{"formula": "Ra5 S6 Sr1", "sg": "C2/m", "xc": "r2SCAN+rVV10", "volume per atom [Å^3/atom]": 34}
{"formula": "YbHfRh2", "sg": "P4/mmm", "xc": "r2SCAN meta-GGA", "volume per atom [Å^3/atom]": 18}
{"formula": "CuAu4", "sg": "C2/m", "xc": "r2SCAN meta-GGA", "volume per atom [Å^3/atom]": 16}
{"formula": "Pb4HgBr8", "sg": "C2/m", "xc": "r2SCAN+rVV10", "volume per atom [Å^3/atom]": 37}
{"formula": "Mn1 N6 Th3", "sg": "Cmc2₁", "xc": "r2SCAN meta-GGA", "volume per atom [Å^3/atom]": 15}
{"formula": "C1 Nb1", "sg": "P6₃/mmc", "measured": "C1 Nb1 (Fm-3m): volume 11.16 Å³/atom (diffraction)", "xc": "r2SCAN meta-GGA", "volume per atom [Å^3/atom]": 11}
{"formula": "orthorhombic Sb2Se3", "sg": "Pnma", "measured": "volume 26.92 Å³/atom (diffraction)", "xc": "r2SCAN+rVV10", "volume per atom [Å^3/atom]": 30}
{"formula": "Na2FeO3", "sg": "C2/m", "xc": "r2SCAN+U", "volume per atom [Å^3/atom]": 11}
{"formula": "Nb1 W5", "sg": "Cmmm", "xc": "r2SCAN meta-GGA", "volume per atom [Å^3/atom]": 16}
{"formula": "C13H11N3O5", "sg": "P21", "xc": "r2SCAN+rVV10", "volume per atom [Å^3/atom]": 9}
{"formula": "Cr1 La3 S6", "sg": "Pnnm", "xc": "r2SCAN meta-GGA", "volume per atom [Å^3/atom]": 23}
{"formula": "C10H8BrNO2", "sg": "P-1", "measured": "volume 10.94 Å³/atom (diffraction)", "xc": "r2SCAN+rVV10", "volume per atom [Å^3/atom]": 10}
{"formula": "Li3SbS4", "sg": "I-42m", "xc": "r2SCAN meta-GGA", "volume per atom [Å^3/atom]": 22}
{"formula": "Cs2 I5 Sb1", "sg": "I4mm", "xc": "r2SCAN+rVV10", "volume per atom [Å^3/atom]": 49}
{"formula": "Cu3 Mg2 Pt4", "sg": "C2/m", "xc": "r2SCAN meta-GGA", "volume per atom [Å^3/atom]": 14}
{"formula": "Au2Zn2Ga", "sg": "Pmmn", "xc": "r2SCAN meta-GGA", "volume per atom [Å^3/atom]": 18}
{"formula": "C1 N3 S3 Y8", "sg": "R-3m", "xc": "r2SCAN meta-GGA", "volume per atom [Å^3/atom]": 19}
{"formula": "Ag2 In3 Mg4", "sg": "P-1", "xc": "r2SCAN meta-GGA", "volume per atom [Å^3/atom]": 21}
{"formula": "MnCu8", "sg": "I4/mmm", "xc": "r2SCAN meta-GGA", "volume per atom [Å^3/atom]": 12}
{"formula": "Rb2NaSrCl5", "sg": "Cmc21", "xc": "r2SCAN+rVV10", "volume per atom [Å^3/atom]": 30}
{"formula": "Ag1 Cu1 O4 P1", "sg": "I-4", "measured": "Ag1 Cu1 O4 P1 (P21/c): volume 11.65 Å³/atom (293 K, diffraction)", "xc": "r2SCAN meta-GGA", "volume per atom [Å^3/atom]": 13}
{"formula": "Hg3 S2", "sg": "Fdd2", "xc": "r2SCAN+rVV10", "volume per atom [Å^3/atom]": 27}
{"formula": "LaZrGe", "sg": "I4/mmm", "xc": "r2SCAN meta-GGA", "volume per atom [Å^3/atom]": 26}
{"formula": "Cu2 Ga2 Ni1 Pd1 Zr2", "sg": "P-4m2", "xc": "r2SCAN meta-GGA", "volume per atom [Å^3/atom]": 15}